DFT results

Compound	Symmetry	System	Theory	Remark	Result	lab value
H2InI5	No. 1	-	rVV10	-	theoretical energy band gap 1.8 eV	-
TiZrS3Se	Cm	-	rVV10	-	theoretical smallest valence-to-conduction band gap at the same k-point 0.333 eV	-
PbSi4O9	No. 5	-	MACE-MPA-0 (machine-learned potential)	-	average volume per atom 11 A^3/atom	-
SnGe2SiS8	No. 81	-	PBEsol	-	average electron effective mass 0.56 m_0	-
PdAl2	No. 189	-	PET-OMAD-S (machine-learned potential)	-	Debye temperature Θ_D from the average sound velocity 418.9 K	-
CoIr7	No. 225	-	r2SCAN	-	lowest optical phonon frequency at Γ (imaginary shown as negative) 97.62 cm^-1	-
FeAu5	No. 65	at the lattice parameters of PdAu5	r2SCAN	-	density of electronic states g(E) within roughly 0.2 eV on either side of the Fermi level 0.441 states/eV per atom; spin polarization around the Fermi energy -41.50 %; maximum local spin moment 3.430 μ_B	-
BaYSe2F	No. 123	(001) in-plane biaxial strain of -1%	BEEF-vdW	-	E(ε) − E(0) 2.584 meV atom⁻¹; avg. in-plane stress (+ = tension) -1.429 GPa	-
BaRh2Mg3	No. 191	-	HSE06	-	theoretical energy band gap 0.0 eV	-
CuAg	No. 227	at the lattice parameters of PdAg	r2SCAN	-	total EPC strength λ 0.551; electron MFP at 300 K 10.86 nm	-
Se2S	No. 5	+2.4% biaxial (010) strain at constant perpendicular cell length	HSE06+D3(BJ)	-	theoretical smallest valence-to-conduction band gap at the same k-point 2.087 eV	-
LaPdZnGa2	I-4m2	-	PBEsol	-	average volume per atom 19 A^3/atom	-
BaMgAu2Al2	No. 164	-	r2SCAN+SOC	-	density of electronic states g(E) within roughly 0.2 eV on either side of the Fermi level 0.383 states/eV per atom	-
MoNb2CN2	No. 139	-	PBEsol	-	average volume per atom 10 A^3/atom	-
HfTaAsP	No. 186	-	PET-OMat-S (machine-learned potential)	without LO-TO splitting	ω_max(Γ) 396 cm^-1	-
CaNi4S4O4	No. 12	-	HSE06	-	theoretical energy band gap 0.0 eV	-
MgCd3Te4	No. 25	[001], [010] shear strain component = +3.6%	TASK	-	theoretical smallest valence-to-conduction band gap at the same k-point 2.334 eV	-
Ca2Ni3Sn	No. 166	-	r2SCAN	-	theoretical density 5.898 g cm⁻³; avg. NN distance r_NN 2.759 Å; a-axis length 5.399 Å; cell parameter along the c axis 12.54 Å; avg. NN distance at the Ni site (12 neighbors) 2.882 Å	-
Rb2TlI3	No. 71	-	PET-MAD-S 1.6 (machine-learned potential)	-	average volume per atom 48 A^3/atom	-
RbH2SI	No. 51	-	HSE06	-	theoretical energy band gap 4.8 eV	-
AuInTe2	I-42d	-	PBEsol	-	C44 22.54 GPa; ν_VRH 0.357; longitudinal wave speed c_L in a polycrystal 3.149 km s⁻¹; transverse elastic wave velocity in the polycrystal 1.484 km s⁻¹; Debye temperature Θ_D from the average sound velocity 155.6 K	-
cinnabar (mercury sulfide)	-	(11-20) in-plane biaxial strain of +1.6%	LDA	-	average volume per atom 22 A^3/atom	unstrained HgS (P3221): volume 23.55 Å³/atom (diffraction)
Ta5Rh	No. 123	(001) in-plane biaxial strain of +1%	HSE12	-	average volume per atom 17 A^3/atom	-
LaTi2SnC	P4/mmm	-	PBEsol	-	transverse elastic wave velocity in the polycrystal 2.785 km s⁻¹; Debye temperature Θ_D from the average sound velocity 345.9 K	-
Si4GeSn3	No. 160	(0001) in-plane biaxial strain of +2%	GFN1-xTB (tight binding)	-	E(ε) − E(0) 5.471 meV atom⁻¹; avg. in-plane stress (+ = tension) 1.628 GPa	-
Ta5V	No. 123	uniaxial [110] strain of -3%	PET-OMat-S (machine-learned potential)	-	lowest optical phonon frequency at Γ (imaginary shown as negative) 48.72 cm^-1	-
SnGe3O6	R3	-	r2SCAN+rVV10	without LO-TO splitting	ω_max(Γ) 673 cm^-1	-
Ga3AlN2Sb2	No. 160	-	MS-B86bl	-	theoretical energy band gap 0.0 eV	-
Ba2Rh	No. 186	-	r2SCAN	-	density of electronic states g(E) within roughly 0.2 eV on either side of the Fermi level 0.665 states/eV per atom; free-carrier plasma energy averaged over all directions 2.546 eV; basal-plane Drude plasma energy ħω_p 2.241 eV; intraband plasma frequency ω_p (E ∥ c) 3.065 eV; direction-averaged ρλ 31.00 10⁻¹⁶ Ω m²; ab-plane ρ × λ 41.83 10⁻¹⁶ Ω m²	-
Cd2ZnSe3	P3m1	-	WC	-	average volume per atom 26 A^3/atom	-
Sc2NiSb	No. 38	-	r2SCAN	without LO-TO splitting	ω_max(Γ) 243 cm^-1	-
CsWBr6 (cesium hexabromotungstate(V))	No. 166	-	HSE06	-	average volume per atom 38 A^3/atom	-